Computed values

Compound & Symmetry & System & measured & Theory & Remark & Total magnetic moment per atom [Bohr magnetons per atom] \\
\hline
rhombohedral CdMnSe2 & R-3m & uniaxially strained by -1.5% along [0001] & - & GGA-PBE & - & 0.00 \\
orthorhombic iron digermanide (FeGe2) & Fmmm & - & - & r²SCAN & - & 0.00 \\
CeTe & Fm-3m & +0.75% biaxial strain in the (001) plane & - & GGA-PBEsol & - & 0.47 \\
cubic cobalt (Co) & Fm-3m & - & saturation moment per atom 1.751 μB (β) & GGA-PBEsol & - & 1.61 \\
tetragonal diiron boride (Fe2B) & I4/mcm & spin-polarized, FM & Fe2B (CuAl2 type, I4/mcm): saturation moment per atom 1.27 μB & DFT-LDA & doubtful & 0.72 \\
monoclinic Fe3P2O10 & C2/m & - & - & BLYP & - & 0.78 \\
rhombohedral silver chromium diselenide (AgCrSe2) & R3m & spin-polarized, FM & AgCrSe2 (hexagonal delafossite-type, polar R3m): saturation moment per atom 0.7 μB (single crystal, in a saturating field, pulsed-field magnetization) & mBJ & - & 0.75 \\
tetragonal FePd6Au & P4/mmm & - & - & DFT-LDA & - & 0.58 \\
rhombohedral K2SrCo2F8 & R-3m & - & - & PBE+U & - & 0.46 \\
tetragonal Co2Ni & P4/nmm & - & - & GGA-PBEsol & - & 1.32 \\
tetragonal Li2VSe2 & P-4m2 & sheared by +6.75% between the [001] and [100] axes & - & DFT-LDA & - & 0.59 \\
rhombohedral Mn2Fe4CdGe & R-3m & - & - & DFT-LDA & doubtful & 0.52 \\
MnNiZn2 & P4/mmm & - & - & GGA-PBE & - & 0.76 \\
monoclinic YPbCo3O7 & Cm & - & - & r²SCAN & - & 0.00 \\
CoCu & Pmm2 & +1.5% biaxial strain in the (001) plane & - & GGA-PBE & - & 0.78 \\
Pb2BiVO6 & P4/mmm & at 6 GPa & - & TPSS & not the ground state & 0.11 \\
orthorhombic Cs2Fe2As2O7 & Imm2 & - & - & r²SCAN & - & 0.00 \\
rhombohedral Fe4CoNi2 & R-3m & - & - & AM05 & - & 1.98 \\
rhombohedral W4CoCu & R-3m & - & - & DFT-LDA & - & 0.00 \\
rhombohedral CdCoO2 & R-3m & under biaxial strain of -2.4% in the (11-20) plane & - & GGA-PBEsol & - & 0.76 \\
Ba2Ni2OS2F2 & I4/mmm & - & - & GGA-PBEsol & - & 0.05 \\
α-chromia & - & under biaxial strain of +1% in the (10-10) plane & - & GGA-PBEsol & - & 0.00 \\
monoclinic manganese pyrophosphate (Mn2P2O7) & P21/c & - & - & HSE & not the ground state & 0.91 \\
orthorhombic Li2Mn2Ge2O7 & Ama2 & - & - & r²SCAN & - & 0.00 \\
Fe3Co2Pt & P2/m & +1.5% biaxial strain in the (001) plane & - & GGA-PBE & - & 1.99 \\
Li4VCO6 & C2 & - & - & r²SCAN & - & 0.08 \\
trigonal MnNbP2 & P-3m1 & at p = 4.5 GPa & - & WC & - & 0.47 \\
trigonal Nb3Mn8Al & P3m1 & under biaxial strain of -2% in the (0001) plane & - & GGA-PBE & - & 0.07 \\
CrTaS4 & Cmmm & -1.5% uniaxial strain along [010] & - & GGA-PBE & - & 0.45 \\
α-molybdenum trichloride & - & -3.6% biaxial strain parallel to (001), zero out-of-plane strain & - & HSE06@PBE & - & 0.00 \\
cubic Ru3O4 & Fd-3m & - & - & GGA-PBE & doubtful & 0.04 \\
trigonal Ti2CrN3 & P-3m1 & - & - & r²SCAN & - & 0.37 \\